We ran HSE06 on Ag2 Cu1 Pt1 (space group Cmmm, orthorhombic) and found that its bulk modulus is 133 GPa.
When auricupride (AuCu₃) is calculated with HSE06, the computed band gap is 0.0 eV. When it is measured, the band gap is 0 eV (a metal, no gap).
We ran r²SCAN on Co1 Mg4 Ni1 O6 (space group C2/m, monoclinic) and found that its highest zone-centre vibration of the computed cell is 638.4 cm⁻¹, its largest spin moment on one atom is 2.628 μB and its energy of mixing from Mg2NiO3 and Mg2CoO3 in the P-3m1 structure is 2.898 meV/atom.
We ran r²SCAN on Co1 Cr1 Fe1 Ge1 (space group F-43m, cubic) (remark: doubtful: the cells may be in different spin or electronic states, so their differences needn't come from the stated change) and found that its volume is 12 Å³/atom.
We ran PBEsol on Co3 Ni1 Rh2 (space group C2/m, monoclinic) and found that its bulk modulus is 238 GPa.
We ran PBEsol on Bi2 Br1 I1 Mg2 S4 (space group Cm, monoclinic) and found that its mean electronic relative permittivity is 7.999 and its long-wavelength refractive index (mean over directions) is 2.828.
We ran r²SCAN on Ni1 Pd2 Sc3 (space group P4/mmm, tetragonal) (-2% strain applied along the [110] axis) (remark: without LO-TO splitting) and found that its top optical phonon is 243 cm-1.
We ran r²SCAN on Mg1 Na2 Se4 Sn1 (space group I-4, tetragonal) (at a pressure of 0.5 GPa) and found that its volume is 29 Å³/atom.
We ran HSE06 on NaCrTiS4 (space group Cm) (at 10 GPa) and found that its lowest optical phonon at the zone centre (negative if imaginary) is 113.0 cm⁻¹.
We ran HSE12s on As4 In4 S1 Zn1 (space group R3m, rhombohedral) and found that its computed smallest direct gap is 0.589 eV and its hole mass (harmonic mean over directions) is 0.125 m_e.
We ran HSE06 on Ti5Ta (space group P-62m) and found that its density of states within about 0.2 eV of the Fermi level is 0.954 states/eV per atom.
When Ni1 Sn1 (space group P6₃/mmc, hexagonal) (-1.5% strain applied along the [0001] axis) is calculated with OFR2, the volume is 17 Å³/atom. Experiment gives unstrained Ni1 Sn1 (P63/mmc) a volume of 18.18 Å³/atom (diffraction).
We ran r2SCAN+D3(BJ) on O8 Se1 Te3 (space group Ama2, orthorhombic) (remark: doubtful) and found that its hole mass (harmonic mean over directions) is 1.372 m_e.
We ran MACE-MPA-0 (machine-learned potential) on CaCuGa2Ge (space group I4mm) and found that its lowest optical phonon at the zone centre (negative if imaginary) is 79.52 cm⁻¹.
When Br1 Fr2 I3 In1 Tl1 (space group Pm, monoclinic) is calculated with HSE06 (remark: doubtful: it includes the strain energy of another functional's geometry), the energy of mixing from Fr2Tl2I3Br and Fr2In2I3Br in the Pm structure is -0.218 meV/atom.
When Ga1 Pb1 S1 (space group R-3m, rhombohedral) is calculated with HSE06, the computed band gap is 0.0 eV.
When Al1 N1 Sc3 (space group P6₃/mmc, hexagonal) is calculated with MACE-MPA-0 (machine-learned potential) (remark: without LO-TO splitting), the top optical phonon is 594 cm-1.
We ran HSE06 on Al2 Au2 S1 Se3 (space group C2, monoclinic) and found that its computed smallest direct gap is 3.029 eV.
We ran r²SCAN on B1 O1 Ti4 (space group P2/m, monoclinic) and found that its computed band gap is 0.0 eV.
We ran PBEsol on Ba1 Ir1 O6 Sn1 (space group P312, trigonal) (remark: not the ground state) and found that its elastic constant C13 is 53.89 GPa, its elastic constant C33 is 93.12 GPa, its elastic constant C44 is 32.56 GPa, its largest spin moment on one atom is 1.112 μB, its Poisson's ratio (Hill average) is 0.330 and its longitudinal speed of sound in a polycrystal is 4.553 km/s.
We ran rVV10 on In1 S3 Y1 (space group Cmc2₁, orthorhombic) (same cell size and shape as ScInS₃) (remark: without LO-TO splitting) and found that its top optical phonon is 372 cm-1.
When Ag1 Au2 Zn1 (space group Fm-3m, cubic) (at a pressure of 16 GPa) is calculated with CHGNet 0.3.0 (machine-learned potential), the lowest optical phonon at the zone centre (negative if imaginary) is 90.73 cm⁻¹.
We ran HSEsol+SOC on La2 O4 Sr1 (space group Cmcm, orthorhombic) and found that its computed smallest direct gap is 3.989 eV.
When Ge2 La1 Y1 (space group Amm2, orthorhombic) is calculated with LDA, the density of states within about 0.2 eV of the Fermi level is 0.671 states/eV per atom and the mean Fermi velocity is 3.494 10⁵ m/s.
When Ga1 Ni1 Ta1 (space group F-43m, cubic) (+2% (001) biaxial strain) is calculated with HSE06, the computed smallest direct gap is 0.297 eV, the energy relative to the unstrained cell is 12.36 meV/atom and the mean in-plane stress, positive in tension is 6.269 GPa.
We ran PBEsol on Ga2 In1 P2 Sb1 (space group Cm, monoclinic) and found that its hole mass (harmonic mean over directions) is 0.090 m_e, its shear modulus (Hill average) is 37.37 GPa, its Young's modulus (Hill average) is 94.29 GPa, its Poisson's ratio (Hill average) is 0.262 and its Vickers hardness (empirical estimate) is 5.642 GPa.
When As1 Ba1 Ga1 Rh2 (space group I4mm, tetragonal) (-0.5% (100) biaxial strain) is calculated with r²SCAN, the lowest optical phonon at the zone centre (negative if imaginary) is 90.02 cm⁻¹.
When hexagonal MnCoGe (-3% strain applied along the [11-20] axis) is calculated with SevenNet-0 (machine-learned potential), the volume is 12 Å³/atom.
We ran r²SCAN on La4 O4 Pb3 Sn1 (space group I4mm, tetragonal) (remark: doubtful) and found that its density of states within about 0.4 eV of the Fermi level is 0.285 states/eV per atom.
When V₂S₃ (vanadium(III) sulfide) (space group R-3c, rhombohedral) (at a pressure of 4 GPa) is calculated with HSE06, the lowest optical phonon at the zone centre (negative if imaginary) is 127.9 cm⁻¹.
When Au2 Sn1 Te4 Zn1 (space group I-4, tetragonal) is calculated with r²SCAN, the volume is 31 Å³/atom.
We ran HSE06 on 2H-silver aluminate (+3% strain applied along the [0001] axis) and found that its computed band gap is 2.5 eV. Experimentally, AgAlO2 (Pna21) has an optical gap of 2.8 eV (give or take 0.1, at an unstated temperature, by diffuse reflectance, on a powder).